Simulation summary

GFN1-xTB (tight binding) gives Cu<sub>2</sub>ZnBr<sub>2</sub>I<sub>2</sub> [P1] a calculated band gap of 2.82 eV. hybrid DFT (HSE06) gives stannite Cu<sub>2</sub>CdGeTe<sub>4</sub> a calculated band gap of 0.75 eV. DFT (LDA) gives Ni<sub>2</sub>SbPO<sub>8</sub> [Imm2] a net magnetic moment of 0.17 μB/atom. DFT (PBEsol) predicts that HfTa<sub>2</sub>Mn<sub>3</sub> [I4/mmm] (ordered, space group I4/mmm, 67% unlike pairs) (remark: doubtful: the cells may be in different spin or electronic states, so their differences needn't come from the stated change) has a net magnetic moment of 0.06 μB/atom. rVV10 gives C6H8N2O2 [P21/c] (+1% biaxial strain in the (010) plane) a calculated band gap of 2.09 eV. DFT (PBEsol) predicts that CdZr<sub>3</sub>O [Cmcm] (with the lattice vectors of MgZr<sub>3</sub>O) has an elastic Debye temperature of 354.8 K. PBEsol+SOC gives cubic perovskite SrFeO<sub>3</sub> (all spins aligned parallel) a net magnetic moment of 0.66 μB/atom. In experiments on SrFeO3 (Pm-3m), the saturation moment per atom is 0.7 μB (in a saturating field, 4 K, pulsed-field magnetization along [111]). hybrid DFT (HSE06) predicts that In<sub>3</sub>Bi<sub>3</sub>Se<sub>7</sub>S [R3m] ((11-20) biaxial strain, ε = +2.25%) has a density of states within about 0.4 eV of the Fermi level of 0.212 states/eV per atom. GAM gives Ag<sub>2</sub>CrS<sub>2</sub>F [P-3m1] (all spins aligned parallel) a largest spin moment on one atom of 3.316 μB. DFT (PBEsol) predicts that Ir<sub>2</sub>PtNi [Cmcm] has a bulk modulus of 320 GPa. DFT (r2SCAN) predicts that Cu<sub>3</sub>Pb [I4/mmm] has a formation energy of 0.26 eV/atom. r2SCAN+D4 predicts that ordered AlP<sub>0.25</sub>As<sub>0.75</sub> [Amm2] has a formation energy of -0.64 eV/atom.